Computed values

Sc2InN3 (space group P-3m1), +1.2% shear strain between [0001] and [1-100]
functional: HSE
calculated E_g: 1.5 eV

CaPbTi2O6 (space group P4/mmm)
functional: GGA-PBE
a-axis lattice constant: 3.922 Å
c lattice constant: 7.858 Å
mass density: 6.031 g cm⁻³
⟨d_NN⟩: 2.110 Å

Fe2CoZn7O10 (space group P1)
functional: PBE+U
ΔE_f: -1.7 eV/atom

Si5C3 (space group Cm), sheared by +0.75% between the [001] and [010] axes
functional: r²SCAN
N(E) within ~0.2 eV of E_F: 0.100 states/eV per atom
elastic strain energy: 0.302 meV/atom
τ_shear: 1.020 GPa

TaGe (space group I-4m2), using the GaGe cell parameters
functional: r²SCAN+SOC
N(E) within ~0.2 eV of E_F: 0.580 states/eV per atom

TaNbRu6 (space group P4/mmm)
functional: PET-OMat-S (machine-learned potential)
minimum optical phonon frequency ω_min at the Γ point (imaginary modes negative): 101.0 cm-1

half-Heusler yttrium platinum bismuthide, -1.5% biaxial strain parallel to (111)
functional: GGA-PBEsol
a-axis lattice constant: 6.612 Å
mass density: 11.33 g cm⁻³
⟨d_NN⟩: 2.850 Å
shortest Y nearest-neighbour distance: 2.851 Å
maximum distance from Y to its first-shell neighbors: 2.899 Å
strain perpendicular to the (111) plane: 1.311 %
lab value: unstrained YPtBi (F-43m): a = 6.651 Å (single crystal)

hcp rhenium (space group P63/mmc), [1-100] axis strained uniaxially by +0.8%
functional: GGA-PBE
cell volume per atom: 15 A^3/atom
lab value: unstrained Re (P63/mmc): volume = 14.71 Å³/atom (diffraction)

blue gold (AuIn2)
functional: LDA
K_0: 79 GPa

VRu2IrO8 (space group Cmm2)
functional: LDA
mass density: 7.912 g cm⁻³
⟨d_NN⟩: 1.899 Å
a-axis lattice constant: 6.321 Å
unit cell dimension b: 6.379 Å
c lattice constant: 5.968 Å
average nearest-neighbor distance at the 6-coordinate V site: 1.894 Å

Fe2Ru3Ni3 (space group Pmmm), +2.4% uniaxial strain along [010]
functional: GGA-PBEsol
a-axis lattice constant: 3.517 Å
unit cell dimension b: 3.702 Å
c lattice constant: 7.265 Å
mass density: 10.38 g cm⁻³
⟨d_NN⟩: 2.520 Å
shortest Ni nearest-neighbour distance: 2.510 Å

ScTaC2 (space group P63/mmc), +0.5% biaxial strain parallel to (11-20)
functional: PET-OMat-S (machine-learned potential)
elastic strain energy: 0.827 meV/atom
⟨σ_∥⟩ (tension positive): 2.194 GPa

Cu2ZnSnO4 (space group P-3m1), +0.75% biaxial strain parallel to (0001)
functional: GGA-PBEsol
cell volume per atom: 13 A^3/atom

VReS2Te2 (space group P-6m2)
functional: r²SCAN+D3(BJ)
remark: doubtful: it includes the strain energy of another functional's geometry
ΔE_f: -0.3 eV/atom

ZrNb5N6 (space group R32), +4.5% biaxial strain parallel to (10-10)
functional: LDA
remark: doubtful: the average over energy may be far from the value at the Fermi level itself, and can even change the other way
N(E) within ~0.4 eV of E_F: 0.298 states/eV per atom

altaite (lead telluride), -0.5% biaxial strain parallel to (001)
functional: GGA-PBEsol
remark: doubtful
relative permittivity ε_r (electronic contribution, averaged over directions): 30.89
directionally averaged long-wavelength refractive index: 5.558
lab value: unstrained PbTe (Fm-3m): electronic permittivity = 32.8, refractive index = 5.64